Calculated properties

[r2SCAN] ZnGa6SiAs8 (F-43m): rigidity modulus = 46 GPa, Young's modulus E = 114 GPa
[r2SCAN] YGaAl2 (P4/mmm): magnetic moment per atom = 0.00 μ_B/atom
[r2SCAN] Hf6CCl12 (R-3): ΔEf = -1.83 eV per atom
[HSE06] MoAs2Te2 (R3m): theoretical band gap = 0.96 eV
[r2SCAN+rVV10] BPH4 (Pmma): V/N = 10.0 Å3/atom
[HSE06] CaSnO3 (Pnma): theoretical band gap = 4.19 eV [expt.: optical gap 4.44 eV (at an unstated temperature)]
[r2SCAN] Li4LuSc3C2O4 (R-3m): ΔEf = -2.03 eV per atom
[Boltzmann equation in r2SCAN+rVV10] ordered SiTe0.5S0.5 (P1), temperature: 300: direction-averaged lattice contribution to the thermal conductivity at room temperature from Boltzmann transport theory at the r2SCAN level = 3.29 W/m-K, r2SCAN BTE phonon thermal conductivity κph in the direction of poorest heat conduction at room temperature = 0.82 W/m-K, ratio of maximum to minimum directional lattice thermal conductivity at room temperature from the Boltzmann transport equation with the r2SCAN functional = 6.37, mean relative phonon linewidth at room temperature (BTE, r2SCAN) = 1.13 %, fraction of the phonon thermal conductivity carried by interband tunneling at room temperature (r2SCAN BTE) = 7.59 %
[r2SCAN] NbC6 (R-3m), (01-11) surface (remark: perhaps lowered by a distortion): surface energy = 0.66 J/m^2
[r2SCAN+U] CuPd4O5 (Ama2): theoretical band gap = 0.08 eV
[r2SCAN] Hf2Co2SnSb (P321): ΔEf = -0.39 eV per atom
[r2SCAN] LiAl2VN4(1 1 0) (Pmn2_1): surface energy = 1.65 J/m^2
[r2SCAN+rVV10] Sr9Cd4Bi8Te (Pbam): magnetic moment per atom = 0.00 μ_B/atom
[HSE06] Cs2I4O11 (P1): V/N = 19.9 Å3/atom [expt.: Cs2I4O11 (P21/c): volume 19.29 Å³/atom (293 K, diffraction)]
[PBEsol] MgTi2N3 (Immm): ΔEf = -1.61 eV per atom
[r2SCAN+D4] SiS (Pnma): energy relative to competing phases = 438 meV/atom